DFT results

1. face-centered cubic Ag, (110) surface, d_slab = 4.4 Å: PBE γ_surf 0.89 J m⁻²; vs observed: Ag (Fm-3m): mean surface energy 1.13 J/m² (solid-vapor interface)
2. Sn2Si3C4Ge [Cm], N substituting for C (next to 4 Sn), 1 in 12: PBEsol DOS within ~0.4 eV of EF 0.167 states/eV per atom
3. Fe2O3 [R-3c]: PBEsol atomic volume 8.4 Å3/atom; vs observed: Fe2O3 (C2/c): volume 10.07 Å³/atom (293 K, diffraction)
4. Nb3V2N5 [Amm2, orthorhombic]: PBE DOS within ~0.2 eV of EF 0.153 states/eV per atom
5. SrSbSe3 [R-3, rhombohedral], two-dimensional structure, N = 2 layers: PBE+D3(BJ) electron affinity χ 4.64 eV
6. RuCo [P-3m1]: PBE DOS within ~0.2 eV of EF 1.078 states/eV per atom, ⟨vF⟩ 3.607 10⁵ m/s, degree of spin polarisation around EF -12.20 %, maximum local spin moment 1.513 Bohr magnetons
7. InAlO3 [R3c, rhombohedral]: SevenNet-l3i5 (machine-learned potential) atomic volume 10.6 Å3/atom
8. Ga2AlAs2Sb [P3m1, trigonal]: PBE (remark: without LO-TO splitting) highest optical phonon frequency at Γ 320 cm⁻¹
9. Pt2Pd3, (100)-oriented film, ≈8-Å-thick layer, film plane {211} in the underlying cubic frame, outermost Pd exchanged for Ru: PBEsol DOS within ~0.2 eV of EF 1.615 states/eV per atom, degree of spin polarisation around EF -9.71 %, maximum local spin moment 1.002 Bohr magnetons
10. InAlPSb [R3m, rhombohedral], (11-20) surface, d_slab = 10.7 Å: PBEsol+D3(BJ) ionization potential (IP) 4.94 eV
11. sanmartinite (ZnWO4): PBE theoretical widest band gap in the vicinity of the Fermi level 2.879 eV, theoretical ε(lowest unoccupied) − ε(highest occupied) 2.879 eV
12. K3Ag6Nb2PS12 [I222, orthorhombic]: PBE mean nearest-neighbour (NN) distance of niobium for a coordination number of 4 2.296 Å
13. ScYN2 [P4/mmm], (110) surface, 7.0 Å film: PBEsol γ_surf 1.09 J m⁻²
14. Mg2TiSiO6 [Cm, monoclinic], neutral vacancy on the magnesium sublattice (6-fold site), 30-atom simulation cell, with respect to the elemental phases: SevenNet-l3i5+D3(BJ) (machine-learned potential) formation enthalpy 7.83 eV
15. Na6Cl5I [Cmmm, orthorhombic]: PBEsol unit-cell parameter a 5.790 Å, length of lattice vector b 17.16 Å, lattice parameter c 5.783 Å
16. InGa3S4 [P3m1, trigonal], arsenic atom occupying a sulfur lattice site (site 1 of 4), substitution level 1/16: PBE+D3(BJ) (remark: doubtful: the moment doesn't fit the electron count, so bands are partly filled on this k-mesh) net spin magnetic moment per cell 0.859 Bohr magnetons, maximum local spin moment 0.252 Bohr magnetons
17. CdZnSe2 [P-4m2, tetragonal]: PBE theoretical widest band gap in the vicinity of the Fermi level 1.150 eV, theoretical ε(lowest unoccupied) − ε(highest occupied) 1.150 eV; vs observed: CdZnSe2 (alloy, F-43m): band gap 2.1 eV (experimental value quoted from Adachi's 2009 compilation)
18. YCuCoP2 [I-4m2, tetragonal], (100) surface, d_slab = 5.8 Å: PBEsol (remark: doubtful: it includes the strain energy of another functional's geometry) γ_surf 1.71 J m⁻²
19. Ta2O5 [Cmmm, orthorhombic], nitrogen atom occupying an oxygen lattice site (site 2 of 3), 2% N substitution: PBE net spin magnetic moment per cell 1 Bohr magnetons, maximum local spin moment 0.509 Bohr magnetons
20. MgCuAl2 [Cmcm, orthorhombic], neutral magnesium on the copper site, simulation box of 32 atoms: PBEsol DOS within ~0.4 eV of EF 0.270 states/eV per atom
21. Ti4CN3 [P4/mmm, tetragonal]: PBE unit-cell parameter a 3.017 Å, lattice parameter c 8.543 Å, density 5.243 g cm⁻³, average nearest-neighbor distance ⟨dNN⟩ 2.121 Å, shortest interatomic distance d_min 2.114 Å
22. SnSiO4 [P-421m, tetragonal], neutral vacancy on the oxygen sublattice (3-fold site), 24-atom simulation cell, with respect to the elemental phases: PBEsol formation enthalpy 4.31 eV
23. hexagonal Ag2O, (11-20) surface, d_slab = 6.2 Å: MACE-MPA-0 (machine-learned potential) γ_surf 0.77 J m⁻²
24. beta-PtI2, (001) surface, d_slab = 6.7 Å: PBEsol electron affinity χ 5.16 eV
25. Si3C [Imm2, orthorhombic], phosphorus atom occupying a silicon lattice site (site 3 of 3), substitution level 1/24: PBEsol unit-cell parameter a 3.399 Å, length of lattice vector b 11.45 Å, lattice parameter c 6.037 Å, average distance from the impurity site to the 2 nearest atoms 1.935 Å, volume change per atom -0.187 %
26. NiAs-type CrTe [P63/mmc, hexagonal], (11-20) surface, d_slab = 4.1 Å: PBEsol DOS within ~0.4 eV of EF 0.657 states/eV per atom, degree of spin polarisation around EF 91.11 %, maximum local spin moment 4.164 Bohr magnetons
27. Hf2TiC3 [I4/mmm, tetragonal], (110) surface, d_slab = 9.1 Å: r2SCAN+rVV10 γ_surf 2.05 J m⁻²
28. GeSn7 [P-43m, cubic]: PET-MAD-S 1.6 (machine-learned potential) atomic volume 33.9 Å3/atom
29. Hf2Sn2S5Se3 [Pm, monoclinic]: r2SCAN+D3(BJ) ΔEf -1.09 eV/atom
30. anhydrite (CaSO4) [Cmcm, orthorhombic], (001) surface, d_slab = 10.5 Å: r²SCAN electron affinity χ 1.13 eV
31. Li6AgZn [R-3m], neutral Li-on-Ag antisite, 32-atom cell, from the pure elements: PBE (remark: doubtful: it includes the strain energy of another functional's geometry) formation enthalpy 0.75 eV
32. Fe9CoPt2 [P2/m], Mn substituting for Fe (site 4 of 6), 11.1% Mn: PBEsol unit-cell parameter a 5.022 Å, length of lattice vector b 4.077 Å, lattice parameter c 7.105 Å, average distance from the impurity site to the 14 nearest atoms 2.704 Å, volume change per atom 0.531 %